First-principles data

We ran r²SCAN+SOC on TaNbB4 (Pmmm) (remark: doubtful) and found that its average DOS within approximately ±0.4 eV of the Fermi level is 0.305 states/eV per atom.
We ran SOGGA on Zr3Bi2Sb (Cmcm) (-3% uniaxial deformation along [010]) and found that its average DOS within approximately ±0.4 eV of the Fermi level is 0.664 states/eV per atom.
When TaMo2O8 (P-3m1) is calculated with LAK, the average DOS within approximately ±0.4 eV of the Fermi level is 0.288 states/eV per atom.
We ran DFT (r2SCAN) on Ti8Co6PdPt (P2/m) and found that its average DOS within approximately ±0.4 eV of the Fermi level is 0.863 states/eV per atom, its spin polarization near E_F is 26.51 %, its G_Hill is 71.17 GPa, its Young's modulus (Voigt–Reuss–Hill average) is 186.5 GPa, its maximum local spin moment is 1.570 Bohr magnetons and its ν_H is 0.310.
We ran DFT (LDA) on Mn16SnGe (C2/m) (+3.6% uniaxial strain along [010]) (remark: doubtful: the average over energy may be far from the value at the Fermi level itself, and can even change the other way) and found that its average DOS within approximately ±0.4 eV of the Fermi level is 1.256 states/eV per atom.
We ran hybrid DFT (HSE06) on MoN (I4/mmm) (using the CrN cell parameters) and found that its average DOS within approximately ±0.4 eV of the Fermi level is 0.501 states/eV per atom.
We ran DFT (r2SCAN) on Na2Sn3GeTe6 (C2/m) and found that its average DOS within approximately ±0.4 eV of the Fermi level is 0.375 states/eV per atom.
When MnFe5Al6 (P4/mmm) is calculated with DFT (PBEsol), the average DOS within approximately ±0.4 eV of the Fermi level is 1.080 states/eV per atom, the spin polarization near E_F is -58.66 % and the maximum local spin moment is 2.085 Bohr magnetons.
We ran optPBE-vdW on Sc3VN4 (P2/c) and found that its average DOS within approximately ±0.4 eV of the Fermi level is 0.360 states/eV per atom and its maximum local spin moment is 1.029 Bohr magnetons.
We ran DFT (r2SCAN) on MoAu5 (P2/m) (biaxial ε_∥ = -0.8%, (001) plane) and found that its average DOS within approximately ±0.4 eV of the Fermi level is 0.491 states/eV per atom and its maximum local spin moment is 2.301 Bohr magnetons.
We ran EV93 on C8H8BrNTe2 (P21) and found that its average DOS within approximately ±0.4 eV of the Fermi level is 0.096 states/eV per atom.
When NbS2 (P63/mmc) (initial structure: P63/mmc) is calculated with optPBE-vdW, the average DOS within approximately ±0.4 eV of the Fermi level is 0.608 states/eV per atom.
When TaTiAl10 (R-3) (-1% biaxial strain in the (11-20) plane) is calculated with DFT (PBEsol), the average DOS within approximately ±0.4 eV of the Fermi level is 0.444 states/eV per atom, the E(ε) − E(0) is 2.423 meV atom⁻¹ and the mean in-plane normal stress in the tension-positive convention is -2.433 GPa.
We ran BEEF-vdW on Ba3Mn2S6 (I4/mmm) (ferromagnetic) and found that its average DOS within approximately ±0.4 eV of the Fermi level is 0.298 states/eV per atom, its spin polarization near E_F is 76.09 % and its maximum local spin moment is 3.562 Bohr magnetons.
We ran optPBE-vdW on NiTi (P-3) (+2.25% [0001]/[1-100] shear strain) and found that its average DOS within approximately ±0.4 eV of the Fermi level is 1.221 states/eV per atom.
When Sn4Si7C (Pm) (biaxial ε_∥ = +2%, (010) plane) is calculated with DFT (PBEsol), the average DOS within approximately ±0.4 eV of the Fermi level is 0.172 states/eV per atom, the E(ε) − E(0) is 7.613 meV atom⁻¹ and the mean in-plane normal stress in the tension-positive convention is 2.756 GPa.
When Ca2V3O8 (C2/m) (biaxial ε_∥ = -0.75%, (001) plane) is calculated with DFT (LDA), the average DOS within approximately ±0.4 eV of the Fermi level is 0.450 states/eV per atom, the spin polarization near E_F is 93.71 % and the maximum local spin moment is 1.069 Bohr magnetons.
When TaW3Se7Te (P3m1) is calculated with PBEsol+SOC, the average DOS within approximately ±0.4 eV of the Fermi level is 0.254 states/eV per atom.
When Ti2TaNbNi2Ge10 (I4/mmm) is calculated with TASK, the average DOS within approximately ±0.4 eV of the Fermi level is 0.405 states/eV per atom.
When HfFePd6 (P4/mmm) (using the HfTiPd6 cell parameters) is calculated with hybrid DFT (HSE06) (remark: doubtful: the average over energy may be far from the value at the Fermi level itself, and can even change the other way), the average DOS within approximately ±0.4 eV of the Fermi level is 0.249 states/eV per atom.
When ZrMn6GaPb5 (P-6m2) is calculated with DFT (PBEsol) (remark: not the ground state), the average DOS within approximately ±0.4 eV of the Fermi level is 0.627 states/eV per atom, the spin polarization near E_F is -9.56 %, the G_Hill is 62.52 GPa, the Young's modulus (Voigt–Reuss–Hill average) is 157.4 GPa, the stiffness matrix element C11 is 221.9 GPa and the stiffness matrix element C12 is 71.08 GPa.
Experiment gives CrAu4 (Au4X structure, I4/m) an ordered moment of 3.2 μB (for Cr, literature magnetic measurement). We ran AM05+SOC on CrAu4 (I4/m) (parallel spin alignment) and found that its average DOS within approximately ±0.4 eV of the Fermi level is 0.630 states/eV per atom, its maximum local spin moment is 3.431 Bohr magnetons and its maximum absolute site-resolved orbital moment m_orb is 0.036 Bohr magnetons.
When PdNi (Cmcm) (nonmagnetic calculation) is calculated with mBEEF, the average DOS within approximately ±0.4 eV of the Fermi level is 2.056 states/eV per atom.
When LuAu3As2 (C2/m) is calculated with DFT (PBEsol), the average DOS within approximately ±0.4 eV of the Fermi level is 0.233 states/eV per atom.
We ran optB88-vdW on Pt4Se7Te (P3m1) and found that its average DOS within approximately ±0.4 eV of the Fermi level is 0.291 states/eV per atom.
When Ni2Se3S (C2/m) (biaxial ε_∥ = -0.75%, (010) plane) is calculated with DFT (LDA), the average DOS within approximately ±0.4 eV of the Fermi level is 0.491 states/eV per atom.
When In2Al4N5P (P3m1) is calculated with DFT (r2SCAN), the average DOS within approximately ±0.4 eV of the Fermi level is 0.043 states/eV per atom.
When Mg4Rh8Al3Si (Pm-3m) is calculated with OFR2 (remark: doubtful), the average DOS within approximately ±0.4 eV of the Fermi level is 0.264 states/eV per atom.
In the lab, unstrained CuCr2Se4 (spinel, Fd-3m) shows an ordered moment of 2.3179 μB (for Cr, 298 K, B site). We ran LAK on spinel CuCr2Se4 (-2.25% uniaxial deformation along [111]) and found that its average DOS within approximately ±0.4 eV of the Fermi level is 0.301 states/eV per atom, its spin polarization near E_F is 48.79 % and its maximum local spin moment is 3.045 Bohr magnetons.
When Mg2HfZrRh2Ga2 (P-4m2) (P-4m2 order with 33% unlike pairs) is calculated with DFT (PBEsol), the average DOS within approximately ±0.4 eV of the Fermi level is 0.417 states/eV per atom.
When LaYRh2In4 (C2/m) is calculated with optPBE-vdW, the average DOS within approximately ±0.4 eV of the Fermi level is 0.544 states/eV per atom.
When ScTiCu4In2 (P4/mmm) (67% unlike-species pairs, P4/mmm ordering) is calculated with DFT (PBEsol), the average DOS within approximately ±0.4 eV of the Fermi level is 0.756 states/eV per atom and the E − E(P4/mmm order, 100% unlike pairs) is 167.3 meV atom⁻¹.